DFT results

B4CoFe3 in Imm2 (+1% uniaxial deformation along [100]) was studied in DFT-PBE, where its net moment equals 0.5 μB per atom.
Within DFT (LDA), AsIn2Sb in P-4m2 is found to have a volume of 31 Å³ per atom.
A freestanding sheet of SSe3Ti2 (strained +3% along both in-plane axes) was studied in DFT (r2SCAN), where its energy relative to the unstrained cell equals 19.25 meV/atom and its mean in-plane stress, positive in tension equals 3.068 N/m.
AsGa4P2Sb in R3m was studied in MACE-MPA-0 (machine-learned potential), where its elastic constant C44 equals 31.16 GPa, its Poisson's ratio (Hill average) equals 0.279, its Vickers hardness (empirical estimate) equals 4.966 GPa, its longitudinal speed of sound in a polycrystal equals 4.765 km/s, its transverse speed of sound in a polycrystal equals 2.639 km/s and its elastic Debye temperature equals 305.0 K.
SnS2 in I-42d (+2.4% shear strain between [001] and [110]) was studied in DFT (LDA), where its mean distance to the nearest neighbour equals 2.398 Å, its shortest distance from Sn to its first shell of neighbours equals 2.397 Å and its longest distance from Sn to its first shell of neighbours equals 2.405 Å.
CGe3Si4 in P-43m was studied in GFN1-xTB (tight binding), where its density of states at the Fermi level equals 0.104 states/eV per atom.
AlGaInLuO6 in Cm (-1.2% uniaxial deformation along [010]) was studied in PET-OMAD-S (machine-learned potential), where its volume equals 11 Å³ per atom.
Within r²SCAN+rVV10, 3R graphite (C) ((0001)-plane biaxial strain: -2%) is found to have a strain normal to the (0001) plane of -0.488 %.
Within PBE+D3(BJ), SSbSe in C2/m is found to have a mean distance from the Sb site to its first shell of neighbours of 2.929 Å.
HfZr in P-6m2 was studied in DFT-PBE, where its density of states within about 0.2 eV of the Fermi level equals 0.907 states/eV per atom and its mean Fermi velocity equals 3.159 10⁵ m/s.
Ta2GeTe in Imm2 (-1.5% biaxial strain in the (010) plane) was studied in DFT-PBE, where its density of states within about 0.2 eV of the Fermi level equals 0.245 states/eV per atom, its mean Fermi velocity equals 3.631 10⁵ m/s, its energy relative to the unstrained cell equals 6.327 meV/atom and its mean in-plane stress, positive in tension equals -3.410 GPa.
Al2Ga2GeO8 in C2/m (+2% [001] uniaxial strain, lateral dimensions fixed) was studied in DFT-PBEsol, where its energy relative to the unstrained cell equals 4.121 meV/atom and its uniaxial stress, positive in tension equals 6.681 GPa.
Within DFT (LDA), AlN2Nb in R-3m is found to have a density of 6.646 g/cm³, a mean distance to the nearest neighbour of 2.055 Å, a lattice constant a of 2.873 Å, a lattice constant c of 15.50 Å and a mean distance from the Al site to its 6 nearest neighbours of 2.003 Å.
Within PBE+U, CaF5Ni in C2/c is found to have a volume of 14 Å³ per atom.
Within DFT (LDA), Co3Fe2Pt in Cmmm is found to have a net moment of 1.8 μB per atom.
BaHf2O6Pb in Amm2 was studied in DFT-PBE, where its energy of formation equals -3.0 eV per atom.
As2Ga3InN2 in Pm (+1% uniaxial deformation along [010]) was studied in DFT-PBE, where its longest distance from In to its first shell of neighbours equals 2.665 Å and its mean transverse strain equals -0.281 %.
Within rigid-ion Morse (force field), SnSi3O8 in C2/m (C2/m order) is found to have a volume of 9 Å³ per atom.
La2GaInO6 in R-3 was studied in hybrid DFT (HSE06), where its calculated smallest direct gap equals 5.393 eV.
Si4TaTi in Amm2 ((001)-plane biaxial strain: +1.5%) was studied in DFT-PBEsol, where its density of states within about 0.2 eV of the Fermi level equals 0.433 states/eV per atom, its energy relative to the unstrained cell equals 5.867 meV/atom and its mean in-plane stress, positive in tension equals 4.436 GPa.
Al9MnVZn in P-6m2 was studied in DFT-PBE, where its net moment equals 0.1 μB per atom.
Within DFT-PBE, tetragonal KNbO3 ((001)-plane biaxial strain: -1.6%) (remark: doubtful) is found to have a volume of 14 Å³ per atom. In experiments on unstrained KNbO3 (P4mm), the volume is 12.98 Å³/atom (diffraction).
Within DFT-PBEsol, CsCl-type InPd is found to have a volume of 17 Å³ per atom.
Within DFT (r2SCAN), BaCsI3 in Pnma (-1.5% uniaxial deformation along [001]) is found to have a calculated smallest direct gap of 4.180 eV.
Cs2Se2Te in Cmc2_1 (+1.6% [010] uniaxial strain, lateral dimensions fixed) was studied in DFT (LDA), where its calculated smallest direct gap equals 0.750 eV.
Within PBE0@PBE, Cd2HgS3 in P6_3mc (fixed HgZn2S3 cell) is found to have a calculated band gap of 2.3 eV.
Zn2ZrGeO6 in R3 was studied in SevenNet-l3i5 (machine-learned potential), where its lowest optical phonon at the zone centre (negative if imaginary) equals 65.84 cm⁻¹.
Within DFT-PBEsol, NbO6Pb2Ti in P4/mmm (-4.5% [110] uniaxial strain, lateral dimensions fixed) (remark: doubtful) is found to have an energy relative to the unstrained cell of 25.26 meV/atom.
Within MACE-MPA-0 (machine-learned potential), Ga2AlP3 in Cm is found to have a volume of 21 Å³ per atom.
Within DFT (LDA), SSeZr in P3m1 is found to have a bulk modulus of 40 GPa.
CoNi3Si4 in Pm ((010)-plane biaxial strain: +1.5%) was studied in DFT-PBEsol, where its longest distance from Co to its first shell of neighbours equals 2.353 Å and its strain normal to the (010) plane equals -2.610 %.
Within MACE-MPA-0+D3(BJ) (machine-learned potential), PtS2 in P-3m1 (+2% biaxial strain in the (0001) plane, other dimensions held) (remark: doubtful: it relaxed to a cell whose proportions differ from the given one's by over 8%) is found to have a lowest optical phonon at the zone centre (negative if imaginary) of 276.9 cm⁻¹.